First-principles data

ordered Mg0.5Hg0.5SnAs2 (space group I-4); DFT (LDA); cell volume per atom: 27.0 Å³ per atom
Mg2TaN3 (space group C2/m); r2SCAN+D3(BJ)-ATM; static k value: 53.8
ZrCu2Ni2Ga (space group Imm2); r2SCAN+rVV10; density of states within about 0.4 eV of the Fermi energy: 0.558 states/eV per atom
Mn2FePt9 (space group P-3m1); hybrid DFT (HSE06); theoretical electronic band gap: 0.00 eV
Ti3TaSn2 (space group P-3m1); DFT (r2SCAN); length of lattice vector a: 4.689 Å; length of lattice vector c: 5.710 Å; D_calc: 8.584 g cm⁻³; average nearest-neighbor distance: 2.782 Å
Ir3In2Al (space group P4/mmm), +2.4% biaxial strain in the (001) plane; PET-OMat-S (machine-learned potential); cell volume per atom: 16.4 Å³ per atom
BaCaZnAs2 (space group Cmc2_1); DFT (PBEsol); transverse sound velocity vt of the polycrystalline aggregate: 2.428 km/s; Debye temperature ΘD from the average sound velocity: 271.4 K
Mg4BiSbAs2O12 (space group Amm2); MACE-MPA-0 (machine-learned potential) (remark: doubtful: the cell and its end members may not have kept one structure); mixing energy relative to Mg2BiAsO6 and Mg2SbAsO6 in the Cmcm structure: -1.758 meV per atom
6H-CdI2 (space group P3m1); mTASK; theoretical smallest direct gap: 3.820 eV; vs experiment: CdI2 (P63mc): smallest direct gap = 3.8 eV (at an unstated temperature, by optical reflectivity, on a single crystal)
BaBeGeO4 (space group Cm); DFT (PBEsol); harmonic average of the effective mass of holes over crystal directions: 2.153 m0
Ba2Ni2SnSbGe4 (space group Amm2); DFT (r2SCAN); cell volume per atom: 22.2 Å³ per atom
MoZnInF6 (space group P312); PET-OMat-S (machine-learned potential) (remark: without LO-TO splitting); highest-frequency Γ mode without LO–TO splitting: 464 cm-1